With PBE, we obtain for Cd₂C [No. 225] a calculated band-gap energy of 0.00 eV. With HSE06@PBE, we obtain for Ca2ZnN2 [I4/mmm] a calculated band-gap energy of 1.83 eV. Experiment gives Ca2ZnN2 (I4/mmm) a band gap of 1.6 eV (crystalline Ca2ZnN2, powder).